A neutral missing cadmium atom (next to 9 Cd and 3 Sn) in Cd5Sn [R32] (supercell of 24 atoms) was studied in PBEsol, where its mean outward shift of the defect site's first shell of neighbours equals -0.063 Å and its largest shift of a host atom equals 0.091 Å.
Within PBE, the (001) facet of CoAl2 [P2/m] (19.0 Å thick film) is found to have a density of states within about 0.2 eV of the Fermi level of 0.587 states/eV per atom.
The (010) facet of beta-NaFeO2-type magnesium silicon nitride (9.7 Å thick film) was studied in HSE06@PBE, where its calculated smallest direct gap equals 4.387 eV. Experimentally, MgSiN2 (Pna21) has a smallest direct gap of 6.35 eV (film, optical transmittance).
Within LDA, SnSiO4 [Immm] is found to have a mean electron effective mass of 0.26 m_e.
TaMoS2Se2 [P3m1] (under -1.5% of biaxial strain in the (0001) plane) was studied in PBE, where its density of states within about 0.4 eV of the Fermi level equals 0.360 states/eV per atom.
Li substituting for Ni (site 5 of 6) in Mn2FeCo3Ni6 [Pmm2] (8.33% Li) was studied in PBEsol, where its density of states within about 0.4 eV of the Fermi level equals 1.115 states/eV per atom, its spin polarisation near the Fermi level equals -18.99 %, its net spin moment of the cell equals 32.39 μB and its largest spin moment on one atom equals 3.139 μB.
Within r2SCAN, zinc on the magnesium site (next to 8 Mg) in CaMg3 [Fm-3m] (1/24 substitution) is found to have a lattice constant a of 7.411 Å, a mean distance from the doped site to its 8 nearest neighbours of 3.128 Å and a change in volume per atom of -1.696 %.
Sr substituting for Th in ThSc3As4 [Pm-3m] (1 in 4) was studied in PBEsol, where its substitution energy equals 0.9 eV.
Within PBEsol, Hf substituting for Zr (next to 2 Ni, 7 Si and 4 Zr) in Zr2CoNiSi4 [Pm] (25% Hf) is found to have a lattice constant a of 5.195 Å, a lattice constant b of 3.682 Å, a lattice constant c of 6.096 Å, a mean distance from the doped site to its 13 nearest neighbours of 2.979 Å and a change in volume per atom of -0.305 %.
The (11-20) facet of ordered Sn0.25Si0.75 [P3m1] (8.1-Å-thick slab passivated with hydrogen) was studied in LDA, where its ionization energy equals 4.9 eV.
A neutral carbon interstitial in Ni2CuInSb [P3m1] (supercell of 30 atoms) was studied in PBEsol, where its largest shift of a host atom equals 0.918 Å.
Within PBE, nitrogen on the oxygen site in cuprite (dicopper oxide) (doped with 25% nitrogen) is found to have a lattice constant a of 4.292 Å, a mean distance from the doped site to its 4 nearest neighbours of 1.828 Å and a change in volume per atom of -1.173 %.